- intermetallic MnCoNi6 in Pmm2, orthorhombic: GGA-PBEsol lattice constant a 4.009 angstrom, lattice constant b 4.934 angstrom, lattice constant c 4.289 angstrom, ρ 9.122 g/cm^3, nearest-neighbor distance averaged over all atoms 2.438 angstrom
- delta-Ni2Al3: r²SCAN lattice constant a 4.003 angstrom, lattice constant c 4.861 angstrom, ρ 4.883 g/cm^3, nearest-neighbor distance averaged over all atoms 2.419 angstrom, shortest Ni–X distance (X in the first shell) 2.418 angstrom, maximum distance from Ni to its first-shell neighbors 2.714 angstrom; vs experiment: a = 4.036, c = 4.9 Å, density = 4.9 g/cm³
- Sb2Se2Te in R-3m, at 2 GPa: HSE06+D3 lattice constant a 4.050 angstrom, lattice constant c 28.63 angstrom, ρ 6.480 g/cm^3, nearest-neighbor distance averaged over all atoms 2.838 angstrom, shortest Te–X distance (X in the first shell) 3.098 angstrom, maximum distance from Te to its first-shell neighbors 3.098 angstrom; vs experiment: Sb2Se2Te (tetradymite type, R-3m) at ambient pressure: a = 4.115 Å
- C4H21NO6 in P21/m, monoclinic, external pressure of 1 GPa: r²SCAN+D3(BJ) (remark: doubtful: two programs disagree under rVV10) lattice constant a 7.229 angstrom, lattice constant b 7.793 angstrom, lattice constant c 8.347 angstrom, volumetric strain -5.638 %; vs experiment: C4H21NO6 (P21/m): a = 7.735, b = 8.094, c = 8.698 Å (single crystal, 100 K, single-crystal X-ray diffraction, on the paper's own axes)